{"formula": "Pd0.492Ag0.508", "sg": "No. 225", "case": "configurationally random alloy", "xc": "r²SCAN", "heat of formation [eV/atom]": -0.1}
{"formula": "Pb0.867Ge0.133Se", "sg": "No. 225", "case": "configurationally random alloy", "xc": "r2SCAN+rVV10", "heat of formation [eV/atom]": -0.6}
{"formula": "Na2TeBr6", "sg": "R-3", "xc": "r2SCAN+rVV10", "heat of formation [eV/atom]": -1.0}
{"formula": "W0.25Au0.75", "sg": "No. 229", "case": "configurationally random alloy", "xc": "r²SCAN", "remark": "The cell didn't keep the structure that is given, since its atoms lie 0.45 Å (rms) from their sites and it was strained by 13%, so its values are those of a distorted form", "heat of formation [eV/atom]": 0.3}
{"formula": "InZrS2", "sg": "No. 156", "xc": "r2SCAN+rVV10", "heat of formation [eV/atom]": -1.3}
{"formula": "Y3Ru0.25Rh0.75", "sg": "Pnma", "case": "random alloy", "xc": "r²SCAN", "heat of formation [eV/atom]": -0.5}
{"formula": "Ni0.25Mg0.75TiO3", "sg": "No. 148", "case": "configurationally random alloy", "xc": "r2SCAN+U", "heat of formation [eV/atom]": -3.1}
{"formula": "Cu2Hg0.25Mn0.75GeS4", "sg": "No. 31", "case": "configurationally random alloy", "xc": "r²SCAN", "heat of formation [eV/atom]": -0.5}
{"formula": "Sc2GeI2", "sg": "R-3m", "xc": "r2SCAN+rVV10", "heat of formation [eV/atom]": -1.3}
{"formula": "Li8TaNb7O24", "sg": "R3", "xc": "r²SCAN", "heat of formation [eV/atom]": -2.8}
{"formula": "La2Zr2O7", "sg": "No. 36", "measured": "La2Zr2O7 (Fd-3m): formation enthalpy = -4102 kJ/mol (powder, 298 K, high-temperature oxide melt drop solution calorimetry)", "xc": "r²SCAN", "heat of formation [eV/atom]": -3.7}
{"formula": "LaTi0.75Pd0.25O3", "sg": "No. 62", "case": "configurationally random alloy", "xc": "r2SCAN+U", "remark": "The cell didn't keep the structure that is given, since its atoms moved up to 1.2 Å from their sites, so its values are those of a distorted form", "heat of formation [eV/atom]": -3.3}
{"formula": "SrGa2Al2O7", "sg": "No. 15", "case": "configurationally random alloy", "xc": "r²SCAN", "heat of formation [eV/atom]": -2.8}
{"formula": "Ca4ZrN4", "sg": "No. 2", "xc": "r²SCAN", "heat of formation [eV/atom]": -1.3}
{"formula": "CdZnSi2As4", "sg": "No. 82", "xc": "r²SCAN", "heat of formation [eV/atom]": -0.2}
{"formula": "TaNS", "sg": "No. 166", "xc": "r2SCAN+rVV10", "heat of formation [eV/atom]": -1.3}